Computed values

r2SCAN+rVV10 predicts that triclinic C<sub>10</sub>H<sub>10</sub>O<sub>4</sub>S<sub>2</sub> [P-1] has a hole conductivity effective mass (directional harmonic mean) of 1.643 m₀.
GFN1-xTB (tight binding) predicts that orthorhombic SnSi<sub>5</sub>Ge<sub>6</sub> [C222] has a hole conductivity effective mass (directional harmonic mean) of 0.171 m₀.
HSE06 predicts that hexagonal perovskite BaNiO3 (-2% biaxial strain in the (0001) plane) (remark: doubtful) has a hole conductivity effective mass (directional harmonic mean) of 3.362 m₀.
TASK predicts that MgZnSe2 [R3m] has a hole conductivity effective mass (directional harmonic mean) of 0.504 m₀.
HSE06 gives rhombohedral HfZnO<sub>3</sub> [R-3] (remark: doubtful) a hole conductivity effective mass (directional harmonic mean) of 1.489 m₀.
LDA gives cubic ordered Zr<sub>0.75</sub>Ti<sub>0.25</sub>O<sub>2</sub> [P-43m] a hole conductivity effective mass (directional harmonic mean) of 2.173 m₀.
vdW-DF-cx gives hexagonal SnCdSSe [P6<sub>3</sub>mc] a hole conductivity effective mass (directional harmonic mean) of 0.656 m₀.
PBEsol predicts that rhombohedral TaLaBa<sub>2</sub>O<sub>6</sub> [R-3] (+1.5% uniaxial strain along [1-100], other dimensions held) (remark: doubtful) has a hole conductivity effective mass (directional harmonic mean) of 1.628 m₀.
r²SCAN gives monoclinic ZrS<sub>3</sub> [P2<sub>1</sub>/m] a hole conductivity effective mass (directional harmonic mean) of 0.727 m₀. As measured, ZrS3 (P21/m) has a hole mass of 0.87 m_e (along b, nano-ARPES).
PBEsol predicts that RbPbBr3 [Pnma] has a hole conductivity effective mass (directional harmonic mean) of 1.391 m₀.
AM05 predicts that rhombohedral TaCrNi<sub>2</sub>O<sub>6</sub> [R3] (remark: doubtful) has a hole conductivity effective mass (directional harmonic mean) of 3.730 m₀.
r²SCAN gives orthorhombic AlGa<sub>4</sub>P<sub>2</sub>As<sub>3</sub> [Imm2] (-2.4% biaxial strain in the (010) plane) a hole conductivity effective mass (directional harmonic mean) of 0.215 m₀, a median optical transition energy E<sub>med</sub> of 4.796 eV, a ΔE vs. the undeformed cell of 14.47 meV per atom and an average in-plane stress (σ<sub>xx</sub> + σ<sub>yy</sub>)/2 (tensile > 0) of -4.426 GPa.
r2SCAN+rVV10 predicts that BiCrI6 [C2] (remark: doubtful) has a hole conductivity effective mass (directional harmonic mean) of 1.555 m₀.
r²SCAN predicts that trigonal La<sub>2</sub>STeH<sub>2</sub> [P-3m1] has a hole conductivity effective mass (directional harmonic mean) of 0.732 m₀.
PBEsol predicts that B3 BeS (+1.5% biaxial strain in the (111) plane) has a hole conductivity effective mass (directional harmonic mean) of 0.470 m₀, a ΔE vs. the undeformed cell of 4.390 meV per atom and an average in-plane stress (σ<sub>xx</sub> + σ<sub>yy</sub>)/2 (tensile > 0) of 3.282 GPa.
LDA gives hexagonal WS<sub>2</sub> [P-6m2] (at 4.5 GPa) a hole conductivity effective mass (directional harmonic mean) of 0.823 m₀. Measurements on WS2 (single layer, P63/mmc) find a hole mass of 0.4 m_e (monolayer, film, 110 K, ARPES).
r²SCAN predicts that orthorhombic PtCs<sub>2</sub>As<sub>2</sub> [Cmcm] (remark: doubtful) has a hole conductivity effective mass (directional harmonic mean) of 1.078 m₀.
PBEsol predicts that orthorhombic ordered AlP<sub>0.625</sub>As<sub>0.375</sub> [Amm2] (on the lattice of Al8P5Sb3) has a hole conductivity effective mass (directional harmonic mean) of 0.301 m₀, an isotropic shear modulus μ (Hill approximation) of 41.48 GPa, a Young's modulus (Voigt–Reuss–Hill average) of 98.89 GPa, a ν<sub>H</sub> of 0.192 and an aggregate compressional wave velocity V<sub>P</sub> of 6.418 km s⁻¹.
GLLB-SC predicts that trigonal Zn<sub>3</sub>Cd<sub>4</sub>MgS<sub>8</sub> [P3m1] (+1.6% uniaxial strain along [0001]) has a hole conductivity effective mass (directional harmonic mean) of 0.604 m₀.
rVV10 gives CH4N2Se [Pmc21] a hole conductivity effective mass (directional harmonic mean) of 1.037 m₀.
r²SCAN gives tetragonal Bi<sub>2</sub>Sb<sub>4</sub>O<sub>8</sub>BrCl [I4/mmm] a hole conductivity effective mass (directional harmonic mean) of 0.777 m₀, an isotropic shear modulus μ (Hill approximation) of 38.00 GPa, a Young's modulus (Voigt–Reuss–Hill average) of 97.78 GPa, a C11 of 216.3 GPa and a C12 of 42.35 GPa.
LDA (VWN) predicts that trigonal Bi<sub>2</sub>ThLi<sub>2</sub> [P-3m1] (at 2 GPa) has a hole conductivity effective mass (directional harmonic mean) of 0.273 m₀.
r²SCAN predicts that InGa3N4 [R3m] has a hole conductivity effective mass (directional harmonic mean) of 0.399 m₀.
mBJ gives alpha-O [C2/m] (at 1.5 GPa) (remark: doubtful) a hole conductivity effective mass (directional harmonic mean) of 7.135 m₀.
r²SCAN predicts that orthorhombic Cd<sub>3</sub>MgSeTe<sub>3</sub> [Amm2] has a hole conductivity effective mass (directional harmonic mean) of 0.285 m₀.
r²SCAN predicts that trigonal InBN<sub>2</sub> [P3m1] has a hole conductivity effective mass (directional harmonic mean) of 0.427 m₀.
PBEsol gives Ag2ZnSiSe2Te2 [C2] (+2% uniaxial strain along [100], other dimensions held) (remark: doubtful: the gap is so narrow that the bands may be inverted) a hole conductivity effective mass (directional harmonic mean) of 0.331 m₀.
PBEsol predicts that tetragonal AlKSe<sub>2</sub> [I-42d] has a hole conductivity effective mass (directional harmonic mean) of 0.659 m₀, a C11 of 67.60 GPa, a C12 of 23.26 GPa, a C13 of 19.52 GPa and a C33 of 22.71 GPa.
r2SCAN+D3(BJ) gives monoclinic C<sub>3</sub>H<sub>3</sub>BrN<sub>2</sub>Se<sub>3</sub> [P2<sub>1</sub>/m] a hole conductivity effective mass (directional harmonic mean) of 2.169 m₀.
LDA predicts that cubic BaNaP [F-43m] (remark: doubtful) has a hole conductivity effective mass (directional harmonic mean) of 1.174 m₀.
r²SCAN predicts that triclinic Zn<sub>2</sub>Mg<sub>2</sub>HgSTe<sub>4</sub> [P1] (on the lattice of HgZn2Cd2STe4) has a hole conductivity effective mass (directional harmonic mean) of 0.340 m₀.
HSE06 predicts that orthorhombic Ga<sub>2</sub>MgO<sub>4</sub> [Cmce] (remark: doubtful) has a hole conductivity effective mass (directional harmonic mean) of 1.740 m₀.